Calculated properties

Task: estimate the rigid-ion Morse (force field) result for ordered Mg₀.₂₅Zn₀.₇₅O (P3m1) (ε_biax = +2.4% in the (11-20) plane).
Answer: lowest q = 0 optical phonon frequency ν_opt (minus sign if imaginary) 71.73 cm-1

Task: estimate the PBE result for HfZr₂CN₂ (P3m1) (at 6 GPa).
Answer: calculated energy gap 0.00 eV

Task: estimate the GW (G0W0 from PBE) result for ordered Ge₀.₅Sn₀.₅O₂ (Cmmm).
Answer: calculated lowest direct bandgap 2.663 eV

Q: What does MEAM (force field) give for elemental iron (I-43m)?
A: The volume per atom is 11.9 Å³/atom.
As measured, Fe (Im-3m) has a volume of 11.64 Å³/atom (10 K, diffraction).

Task: estimate the PET-MAD-S 1.6 (machine-learned potential) result for Zr₂CN (R-3m) (ε_biax = -0.5% in the (0001) plane).
Answer: energy relative to the unstrained structure 0.911 meV per atom and average in-plane stress (tensile positive) -2.322 GPa

Task: estimate the PBE+U result for CsFeS₂O₈ (P-3m1).
Answer: net magnetization 0.00 μB per atom

Q: What does LAK give for ordered Cs₀.₅K₀.₅ (Pm-3m) (ε_biax = -1% in the (001) plane)?
A: The DOS within ~0.2 eV of E_F is 0.895 states/eV per atom, the average Fermi velocity is 4.731 10⁵ m/s, the energy relative to the unstrained structure is -0.021 meV per atom and the average in-plane stress (tensile positive) is 0.005 GPa.

Task: estimate the rev-vdW-DF2 result for WMoSTe₃ (P3m1) (under uniaxial strain of +1% in the [11-20] direction).
Answer: volume per atom 23.4 Å³/atom

Task: estimate the PBE result for CrFeAlSb (P2₁).
Answer: maximum local spin moment 2.138 μ_B

Task: estimate the PBE result for Mg2Hg3Zn3S8 (P3m1).
Answer: crystallographic density D_x 4.898 g/cm3, ⟨d_NN⟩ 2.440 angstrom, a-axis lattice constant 4.032 angstrom, unit-cell parameter c 26.55 angstrom and mean Mg-site bond distance (CN = 4) 2.460 angstrom

Task: estimate the PBE result for ordered Ga₀.₅Al₀.₅N (P3m1).
Answer: volume per atom 11.2 Å³/atom

Q: What does r2SCAN give for ordered Hf₀.₅Zr₀.₅Se₂ (P2₁/m) (under uniaxial strain of -2% in the [100] direction)?
A: The m_e* is 0.40 m0.

Task: estimate the PBE result for RuCo2NiSi8 (Cmmm) (at 10 GPa).
Answer: calculated energy gap 0.00 eV

Q: What does PBE give for ordered MnSe₀.₂₅Te₀.₇₅ (P4mm) (ε_biax = +0.5% in the (001) plane)?
A: The calculated energy gap is 0.44 eV.

Q: What does LDA give for Au₂SrSnO₄ (P-3m1)?
A: The a-axis lattice constant is 3.535 angstrom, the unit-cell parameter c is 12.19 angstrom, the crystallographic density D_x is 8.364 g/cm3, the ⟨d_NN⟩ is 2.039 angstrom, the distance from strontium to the closest atom in its first coordination shell is 2.403 angstrom and the longest Sr–neighbour distance in the first coordination sphere is 2.403 angstrom.

Q: What does HSE06 give for SrSc₂TiO₆ (R32)?
A: The calculated lowest direct bandgap is 3.687 eV.

Q: What does MACE-MPA-0+D3(BJ) (machine-learned potential) give for cubic hafnium dioxide (Fm-3m)?
A: The volume per atom is 10.7 Å³/atom.
Experiment gives HfO2 (Fm-3m) a volume of 11.15 Å³/atom (diffraction).

Task: estimate the MACE-MPA-0 (machine-learned potential) result for Fe₃Ir₂Co₃Ga₂ (P4mm).
Answer: E_f -0.15 eV per atom

Q: What does PET-OMAD-S (machine-learned potential) give for Mo₆IrAu (Pm-3) (ε_biax = +1% in the (110) plane)?
A: The energy relative to the unstrained structure is 3.311 meV per atom and the average in-plane stress (tensile positive) is 3.471 GPa.

Q: What does rev-vdW-DF2 give for TaPtS₄ (P2/m)?
A: The volume per atom is 19.6 Å³/atom.

Q: What does r2SCAN give for a sheet of VNi3Te8 (+0.75% biaxial strain in its plane)?
A: The work function φ is 4.65 eV.

Q: What does PBE+D3(BJ) give for SbAlSe2Te (R3m) (on the lattice of SbGaSe2Te)?
A: The ⟨d_NN⟩ is 2.747 angstrom and the mean Al-site bond distance (CN = 6) is 2.736 angstrom.

Task: estimate the PET-OMat-S (machine-learned potential) result for Mg4SiGe3 (Amm2).
Answer: bulk modulus B 48 GPa

Task: estimate the r2SCAN result for ordered Hf₀.₂₅Ti₀.₇₅Si (Pmmm) (at 2.5 GPa).
Answer: DOS within ~0.2 eV of E_F 0.473 states/eV per atom